Calculated properties

1. KGeVCl6 (P312), neutral K interstitial, 27-atom cell, from the pure elements: WC (remark: doubtful: it includes the strain energy of another functional's geometry) formation energy -2.02 eV
2. Ba₃CaFe₂O₉ (P3̄m1, trigonal), aluminum incorporated on the iron sublattice (AlFe), 1 in 4: PBEsol+DMFT largest lasting moment of a d shell in the paramagnet 2.893 μB, largest instantaneous moment of a d shell 3.159 μB
3. Ti5MoC4Si2 (P3m1), neutral Si vacancy (next to 6 Ti), 48-atom cell: HSE03 density of states within about 0.4 eV of the Fermi level 0.312 states/eV per atom
4. Te (P212121): DFT-PBEsol calculated band gap 0.41 eV; vs measured: Te (P3221): band gap 0.33 eV
5. TiV₂Se₆, nanosheet: DFT-PBEsol work function 5.20 eV
6. Sn₃AsTe₂, slab cut parallel to the (110) plane, about 12 Å thick (on the ordered crystal's own axes): DFT-HSE06 (remark: doubtful) density of states within about 0.2 eV of the Fermi level 0.367 states/eV per atom
7. ZrNb₂N₃ (R32, rhombohedral): HSE12 density of states within about 0.4 eV of the Fermi level 0.247 states/eV per atom
8. Zr₂Ti₃VC₆ (P4/mmm, tetragonal), niobium incorporated on the titanium sublattice (Nb_Ti) (site 2 of 2), 1 in 12: DFT-r2SCAN lattice constant a 3.163 Å, lattice constant c 13.26 Å, mean distance from the doped site to its 6 nearest neighbours 2.254 Å, change in volume per atom 0.371 %
9. RbCaF₃ (P4/mbm, tetragonal), (101) face, 14.5 Å film: DFT-HSE06 calculated smallest direct gap 7.376 eV; vs measured: bulk RbCaF3 (Pm-3m): band gap 10.9 eV
10. Y₄Ag₂InGa (R3̄m, rhombohedral): DFT-r2SCAN lattice constant a 5.171 Å, lattice constant c 25.28 Å, density 6.433 g/cm³, mean distance to the nearest neighbour 3.106 Å, shortest distance between two atoms 3.057 Å
11. Ga2Al2NP3 (P3m1), neutral N-on-Al antisite (next to 4 P), 32-atom cell: DFT-HSE06 (remark: doubtful) net spin moment of the cell 0.500 μB, largest spin moment on one atom 0.052 μB
12. BaTiF₆, slab cut parallel to the (112̄0) plane, about 7 Å thick, with Cl for the outermost F: DFT-PBEsol calculated band gap 2.75 eV
13. α-GeTe (R3m), Pb substituting for Ge, 1 in 27: r2SCAN+SOC (remark: doubtful: it includes the strain energy of another functional's geometry) substitution energy -0.57 eV
14. Fe₂Ge (P6̄2m, hexagonal): DFT-PBEsol net magnetic moment 1.35 μB/atom
15. Nb2Al3 (C2/m), (110) surface, 9.7 Å film: DFT-PBEsol work function 3.78 eV
16. HfTiPdCu (P4mm, tetragonal), (110) face, 6.8 Å film: DFT-PBEsol surface energy 1.89 J/m2
17. FeCoNi3 (R3m): MEAM (force field) shear modulus (Hill average) 81.38 GPa, Young's modulus (Hill average) 214.6 GPa, elastic constant C11 327.3 GPa, elastic constant C12 139.0 GPa, elastic constant C13 126.9 GPa, elastic constant C33 331.6 GPa
18. ZrTiPd₂Cu₂Al₂ (P4̄m2, tetragonal), neutral antisite copper on the titanium sublattice (CuTi), 32-atom cell: DFT-HSE06 density of states within about 0.4 eV of the Fermi level 0.354 states/eV per atom
19. RhAg₂Zn₃ (P4/mmm, tetragonal): HSE03 volume 15.2 Å³/atom
20. MgCd₂HgS₄ (Pm, monoclinic), neutral interstitial mercury (Hgᵢ), 32-atom cell, from the pure elements: DFT-r2SCAN formation energy 2.07 eV
21. Nb₈Ru (I4/mmm, tetragonal): DFT-r2SCAN volume 17.4 Å³/atom
22. Sr2TiNbB8 (Immm): DFT-PBEsol density of states within about 0.4 eV of the Fermi level 0.305 states/eV per atom, energy of mixing from SrNbB4 and SrTiB4 in the P6/mmm structure -2.850 meV/atom
23. Ti₃FeIr₂ (P4/mmm, tetragonal): DFT (LDA) (remark: doubtful: it includes the strain energy of another functional's geometry) formation energy -0.75 eV/atom
24. metacinnabar (HgS), cobalt incorporated on the mercury sublattice (CoHg), 1 in 16: PBEsol+DMFT largest lasting moment of a d shell in the paramagnet 2.779 μB, largest instantaneous moment of a d shell 2.832 μB